1. BaPt2AuGe (P4mm): r2SCAN ρ_calc 12.47 g/cc, cohesive energy Ec 4.81 eV atom⁻¹, electronic DOS g(EF) 0.57 per eV per atom
2. cubic ZrUK2O6 (No. 225): LDA total magnetic moment per atom 0.00 μB per atom
3. triclinic SnGa2BaSe6 (No. 1): r2SCAN (remark: without LO-TO splitting) highest Γ-point phonon frequency 266 1/cm
4. hexagonal ScSiB (No. 187): r2SCAN mean atomic volume 13.0 A^3/atom
5. rhombohedral ThYSbTe (No. 160): r2SCAN, from the optical spectrum Drude plasma frequency 4.48 eV
6. WSi2N4 (P63/mmc): DD-r2SCANH with spin-orbit coupling theoretical energy band gap 2.81 eV
7. rhombohedral Pd7Ca3B2 (No. 166): r2SCAN solar absorption efficiency of a flat surface 40 %, localised surface plasmon Q factor (−ε1/ε2) for 633 nm light 0.22, reflectivity at 633 nm 58 %, T_vis (daylight, 10 nm thick film) 28 %
8. cubic perovskite TiSrO3: HSE06 theoretical min. direct gap 3.71 eV [expt.: smallest direct gap 3.75 eV (perovskite, ellipsometry)]
9. tetragonal ThLaTe (No. 139): r2SCAN+rVV10 total magnetic moment per atom 0.00 μB per atom
10. tetragonal Nb5Ba2O8N (No. 123): r2SCAN mean atomic volume 13.4 A^3/atom
11. monoclinic HgF2·H2O (No. 8): r2SCAN+rVV10 ρ_calc 6.34 g/cc, decomposition energy (negative if stable) 63 meV atom⁻¹, cohesive energy Ec 2.98 eV atom⁻¹
12. hexagonal Mo3CuTe3 (No. 176): r2SCAN+rVV10 ρ_calc 7.13 g/cc, decomposition energy (negative if stable) 109 meV atom⁻¹, cohesive energy Ec 4.35 eV atom⁻¹, electronic DOS g(EF) 0.11 per eV per atom